Calculated properties

* orthorhombic Nb12VTaZr2 (space group Imm2, No. 44): OFR2 calculated band gap 0.0 eV
* cubic Laves phase Al2Yb, silicon incorporated on the aluminum sublattice (SiAl), 1 in 16: HSE06 (remark: doubtful: it includes the strain energy of another functional's geometry) substitutional energy 0.0 eV
* orthorhombic AlIn2NP2 (space group Imm2, No. 44): HSE06 V/N 20 A^3/atom
* eulytite (Bi4Si3O12): HSE06 calculated maximum gap around the Fermi energy 5.334 eV, calculated HOMO-LUMO energy gap ΔEHL 5.334 eV [expt.: optical gap 4.35 eV (single crystal, transmission cut-off wavelength)]
* monoclinic AlZnLa (space group C2/m, No. 12), (110)-oriented surface, 11.8 Å film: HSE06 (remark: doubtful: it includes the strain energy of another functional's geometry) surface energy σ 1.4 J/m2
* tetragonal Al2GaP2As (space group I-4m2, No. 119), lead incorporated on the aluminum sublattice (PbAl), 5.56% Pb: HSE06 (remark: doubtful: the k-mesh, or the interpolation on it, may be too coarse) calculated maximum gap around the Fermi energy 1.409 eV
* monoclinic CdGeP2 (space group Cm, No. 8): HSE06 DOS near EF (about ±0.4 eV) 0.144 states/eV per atom
* Fe2Zr3Si4 (space group C2/m), (010) surface, 5.8 Å film: LDA (remark: doubtful: it includes the strain energy of another functional's geometry) surface energy σ 2.7 J/m2
* In6P5As (space group C2): PBEsol V/N 26 A^3/atom
* Pt7Ni2 (space group P-31m): PBEsol+DMFT calculated band gap 0.0 eV
* cubic TiAg3NaTe4 (space group P-43m, No. 215), mercury incorporated on the silver sublattice (HgAg), 1 in 12: MS1 (remark: doubtful: it includes the strain energy of another functional's geometry) substitutional energy 0.6 eV
* monoclinic Ca4PBr5 (space group C2/m, No. 12): DD-r2SCANH calculated maximum gap around the Fermi energy 4.090 eV, calculated HOMO-LUMO energy gap ΔEHL 4.090 eV
* cubic Co7Si (space group Fm-3m, No. 225), antimony incorporated on the silicon sublattice (SbSi), 1 in 4: HSE06 DOS near EF (about ±0.4 eV) 0.236 states/eV per atom, spin polarisation of the electronic states near the Fermi level 22.22 %, highest spin moment of any atom 1.752 μB
* orthorhombic Zn5Au6Mg (space group Immm, No. 71), (001)-oriented surface, 13.1 Å film: HSE06 calculated band gap 0.0 eV
* chalcopyrite AlAgTe2: PBEsol (remark: doubtful) direction-averaged optical dielectric constant 9.123, static refractive index n(0) averaged over directions 3.020
* tetragonal Al3RhRu3Ti (space group P4mm, No. 99), (110)-oriented surface, 8.5 Å film: HSE06 E_vac − EF 4.7 eV